Calculated properties

PdP2 (C2/c, No. 15) (under uniaxial strain of -1.6% in the [001] direction) was studied in evGW0@r2SCAN, where its calculated band gap equals 0.6 eV. When unstrained PdP2 (C2/c) is measured, the band gap is 0.65 eV. Within HSE06, ordered Sc0.5Al0.5N (R3m, No. 160) is found to have a calculated band gap of 4.2 eV. In2GaAlP4 (R3m) was studied in PBEsol, where its lowest Γ-point phonon frequency excluding acoustic modes (imaginary reported as negative) equals 46.09 cm-1, its average lattice thermal conductivity at room temperature equals 32.11 W/m·K, its in-plane (⊥ c) lattice thermal conductivity at room temperature equals 36.21 W/m·K and its directionally averaged lattice thermal conductivity at room temperature without isotope scattering equals 32.52 W/m·K. Within AM05, Pb3AuBa (I4mm, No. 107) is found to have an enthalpy of formation of -0.4 eV/atom. Within r2SCAN, MgZn3Se4 (Pm) is found to have a lowest Γ-point phonon frequency excluding acoustic modes (imaginary reported as negative) of 52.75 cm-1, a ⟨ε∞⟩ of 5.734 and a mean long-wavelength refractive index of 2.395. CdSiP2 chalcopyrite (under uniaxial strain of +0.5% in the [100] direction) was studied in N12, where its strain-induced change in total energy equals 0.106 meV atom⁻¹ and its uniaxial stress σ (positive in tension) equals 0.426 GPa. ordered In1.5Al0.5AsBi (P3m1, No. 156) was studied in r2SCAN, where its lowest Γ-point phonon frequency excluding acoustic modes (imaginary reported as negative) equals 18.65 cm-1. C40 CrSi2 (P6222) (-1.5% biaxial strain in the (0001) plane) was studied in PET-OMat-S (machine-learned potential), where its average lattice thermal conductivity at room temperature equals 23.05 W/m·K, its in-plane (⊥ c) lattice thermal conductivity at room temperature equals 23.11 W/m·K, its phonon thermal conductivity along the c-axis at room temperature equals 22.93 W/m·K and its directionally averaged lattice thermal conductivity at room temperature without isotope scattering equals 24.10 W/m·K. Measurements on unstrained CrSi2 (P6222) find a thermal conductivity of 10.6 W/(m K) (293 K), a thermal conductivity of 10.5 W/(m K) (single crystal, in the basal plane, 300 K, less the electrons' part) and a thermal conductivity of 14.5 W/(m K) (single crystal, along c, 300 K, less the electrons' part). Within HSEsol, Sr3AsClBr2 (P4/mmm, No. 123) (remark: without LO-TO splitting) is found to have a highest phonon wavenumber at q = 0 (without LO–TO splitting) of 171 cm-1. ordered In0.25Al0.25Ga0.5Sb0.75As0.25 (Pm, No. 6) was studied in PBEsol, where its enthalpy of formation equals -0.1 eV/atom. Within PET-MAD-S 1.6 (machine-learned potential), PdMoW2 (P4/mmm, No. 123) is found to have a volume of 16 Å³ per atom. MgYPt2Al2 (P-3m1) was studied in rev-vdW-DF2, where its electronic DOS in a window of about ±0.2 eV centered on the Fermi energy equals 0.478 states/eV per atom. Within HSE06+D3(BJ), InBiSe3 (R3m, No. 160) (at 3 gigapascals) is found to have a volume of 24 Å³ per atom. CIN (R3m, No. 160) (at 4 gigapascals) was studied in vdW-DF2, where its lowest Γ-point phonon frequency excluding acoustic modes (imaginary reported as negative) equals 165.8 cm-1. ordered Ge0.625Si0.375 (Cm, No. 8) (+2% equibiaxial strain in (010)) was studied in B3LYP+SOC, where its calculated smallest valence-to-conduction band gap at the same k-point equals 1.149 eV, its strain-induced change in total energy equals 9.565 meV atom⁻¹ and its mean biaxial stress (tension positive) equals 3.274 GPa. Within PBEsol, CdY3C (Pm-3m) is found to have a G_VRH of 39.25 GPa, a Young's modulus (Voigt–Reuss–Hill average) of 100.6 GPa, a second-order elastic constant C11 of 121.7 GPa, a second-order elastic constant C12 of 54.08 GPa, a second-order elastic constant C44 of 43.34 GPa and a Drude plasma energy ħω_p averaged over directions of 2.341 eV.